DFT results

## Mg6SO3Se2 in P1, at 6 GPa
r2SCAN results
volume: 15 Å³/atom

## In$_{4}$N$_{2}$AsSb in Pmm2, orthorhombic
HSE06 results
ΔH$_{f}$: 0.2 eV/atom

## MgNiCuSn in F$\bar{4}$3m, cubic
HSE06 results
minimum optical phonon frequency ω$_{min}$ at the Γ point (imaginary modes negative): 101.9 cm⁻¹

## TaPt$_{2}$SSe$_{5}$ in P3m1, trigonal, biaxially strained by +1.6% in the (0001) plane
r2SCAN+D3(BJ) results
minimum optical phonon frequency ω$_{min}$ at the Γ point (imaginary modes negative): 21.12 cm⁻¹

## silver aluminium telluride in R$\bar{3}$m, rhombohedral
PBEsol results
remark: doubtful: the gap is so narrow that the bands may be inverted
electron effective mass m*: 0.29 m_e

## SnCO$_{2}$Cl in C2/m, monoclinic
PBEsol results
v$_{t}$ (polycrystal): 1.635 km s⁻¹
Debye temperature from elastic constants: 208.9 K

## PNO in I212121, +1.6% uniaxial strain along [100], other dimensions held
HSE06 results
calculated bandgap: 6.8 eV

## YHBr2 in P63/mmc, +2.4% biaxial strain in the (0001) plane
r2SCAN+D3(BJ) results
minimum optical phonon frequency ω$_{min}$ at the Γ point (imaginary modes negative): 18.90 cm⁻¹

## InGa2N3 in P3m1, -1.2% biaxial strain in the (0001) plane
PBEsol results
volume: 12 Å³/atom

## Hf$_{4}$RhZn in P4/mmm, tetragonal
PBEsol results
elastic constant C$_{33}$: 164.3 GPa
elastic constant C$_{44}$: 86.16 GPa
ħω_p (directional average): 4.023 eV
bare in-plane plasma frequency ω$_{p}$,ab: 4.427 eV
c-axis unscreened plasma energy: 3.058 eV
⟨ρλ⟩ (orientational average): 13.87 10⁻¹⁶ Ω m²

## BaSrLa$_{4}$Mg$_{2}$O$_{10}$ in I422, tetragonal
SevenNet-l3i5+D3(BJ) (machine-learned potential) results
bulk modulus: 107 GPa

## TiIr$_{3}$ in P6$_{3}$/mmc, hexagonal
r2SCAN results
volumetric mass density: 18.10 g/cc
mean nearest-neighbour distance: 2.708 angstrom
lattice parameter along the a axis: 5.486 angstrom
unit cell dimension c: 4.398 angstrom
⟨d$_{NN}$⟩ (Ir site, 12-fold coordination): 2.726 angstrom

## HgSnS$_{2}$ in P4/mmm, tetragonal
rVV10 results
volumetric mass density: 6.739 g/cc
mean nearest-neighbour distance: 2.868 angstrom
lattice parameter along the a axis: 4.059 angstrom
unit cell dimension c: 5.735 angstrom
⟨d$_{NN}$⟩ (Hg site, 3-fold coordination): 2.868 angstrom

## MnW$_{2}$Co$_{3}$Pt$_{3}$Ni$_{3}$ in P$\bar{1}$, triclinic
HSE06 results
remark: doubtful
enthalpy of mixing ΔH$_{mix}$ from the Pmmm end members MnCoPtNi and WCoPtNi: -182.7 meV per atom

## Ag$_{3}$AuSe$_{2}$ in R32, rhombohedral
PET-MAD-S 1.6 (machine-learned potential) results
volume: 22 Å³/atom
experimental value: Ag3AuSe2 (I4132): volume 20.52 Å³/atom (diffraction)

## NaYRuH$_{6}$ in F$\bar{4}$3m, cubic
r2SCAN+SOC results
calculated E$_{g}$^dir: 2.904 eV